Computed values

TaMoCo5Cu (space group P4/mmm); r2SCAN; density of states N(E) averaged over approximately E_F ± 0.2 eV: 0.321 states/eV per atom; spin polarization near the Fermi level: -12.19 %; largest local magnetic moment (spin contribution): 0.973 Bohr magnetons
Au3 Mg4 Ru1 (space group No. 123); PBEsol; density of states N(E) averaged over approximately E_F ± 0.2 eV: 0.579 states/eV per atom
germanium monosulfide (GeS) (space group No. 44); LDA (remark: doubtful: it includes the strain energy of another functional's geometry); ΔE_f: -0.30 eV atom⁻¹ [expt.: GeS (orthorhombic, Pnma): formation enthalpy -69 kJ/mol, or -0.358 eV/atom]
Cd5 Mg1 Se2 Te4 (space group No. 156); GAM; ΔE_f: -0.44 eV atom⁻¹
Al2 Ta5 W1 (space group No. 115); rMS-RPBEl (remark: doubtful: the average over energy may be far from the value at the Fermi level itself, and can even change the other way); density of states N(E) averaged over approximately E_F ± 0.2 eV: 1.281 states/eV per atom
ordered MgZr0.5Ti0.5O3 (space group No. 146), ε_biax = +3% in the (11-20) plane, all other strains zero; r2SCAN; median of the energy distribution of optical transitions: 7.429 eV; E_strained − E_unstrained: 21.61 meV atom⁻¹; average in-plane stress (tensile positive): 10.35 GPa
B2 Ca1 S4 (space group No. 66); r2SCAN; effective mass of electrons: 0.59 mₑ
Cu2 Fe2 Ni2 Pt1 (space group No. 12); EAM (force field); lowest zone-center optical phonon frequency (negative if imaginary): 102.0 cm-1
IrNiP (space group P4/nmm); r2SCAN; compression modulus: 258 GPa
C7H10NO5P (space group No. 2), at 2 GPa; r2SCAN+D3(BJ)-ATM; effective mass of electrons: 2.30 mₑ
Sr2La2NiW2O12 (space group R-3m), at 5 GPa; PBEsol; magnetic moment: 0.11 μB/atom [expt.: Sr2La2NiW2O12 (R-3) at ambient pressure: saturation moment per atom 0.1016 μB (powder, 2 K, SQUID saturation magnetization)]
tetradymite-type Bi2Te2Se (space group No. 166); LDA; mean atomic volume: 31.2 Å³ per atom
Hf3 Nb1 O8 (space group No. 115), ε_biax = -2.25% in the (001) plane, all other strains zero; r2SCAN; mean distance to the closest neighbouring atom: 2.026 Å; smallest first-neighbour distance of hafnium: 2.030 Å; distance from Hf to its farthest first-shell neighbor: 2.031 Å
Ca2 S1 Sb2 Sr2 (space group No. 139), +6.75% shear, axes [001] and [110]; GLLB-SC; calculated VBM–CBM gap: 2.02 eV
Al3 Ge1 Ir1 Sn1 Y3 (space group No. 174), -0.75% uniaxial strain parallel to [11-20]; SOGGA; calculated VBM–CBM gap: 0.00 eV
Fe3 Ta2 Zr1 (space group No. 123), collinear AFM, moments changing sign from one (100) plane to the next; TM; magnetic moment: 0.00 μB/atom
NaLa2TlTe4 (space group P2/m); rMGGAC; calculated VBM–CBM gap: 1.36 eV
orthorhombic potassium niobate, +4.5% shear, axes [001] and [100]; PBEsol (remark: doubtful: the cells may differ in a second way, such as a distortion that only some of them made, so their differences needn't come from the stated change); calculated VBM–CBM gap: 2.05 eV
O6 Pb2 Ru1 Ta1 (space group No. 123), -1% biaxial strain parallel to (110); PBEsol; mean atomic volume: 12.6 Å³ per atom
Nb3S2 (space group I4/mmm); rVV10; C33: 55.22 GPa; C44: 23.56 GPa; Poisson's ratio (Hill): 0.223
infinite-layer CaCuO2, +3.6% shear, axes [001] and [100]; PBEsol+DMFT; largest long-lived d-shell local moment in the paramagnetic state: 0.217 Bohr magnetons; largest equal-time local magnetic moment of any d shell: 0.789 Bohr magnetons; quasiparticle mass enhancement 1/Z: 1.975
In3 Ni2 (space group No. 164), -2.4% uniaxial strain parallel to [0001]; SG4; density of states N(E) averaged over approximately E_F ± 0.2 eV: 0.350 states/eV per atom; uniaxial normal stress (compression negative): -4.554 GPa
ordered Mg0.5Cd0.5Se0.5Te0.5 (space group No. 160), -1% biaxial strain parallel to (10-10); PBEsol; lowest zone-center optical phonon frequency (negative if imaginary): 35.52 cm-1
CaCdPH (space group P63mc), -1% biaxial strain in the (0001) plane; r2SCAN; directionally averaged hole effective mass (harmonic mean): 0.580 mₑ; E_strained − E_unstrained: 1.547 meV atom⁻¹; average in-plane stress (tensile positive): -1.240 GPa